Simulation summary

[HSE06+D3] TmZn (Pm-3m): lattice constant a = 3.456 Å [experimental value: a = 3.51 Å]
[r²SCAN] C15 GdRh2: net magnetic moment = 2.34 μB per atom [experimental value: saturation moment per atom 2.343 μB (magnetisation in fields up to 50 kOe)]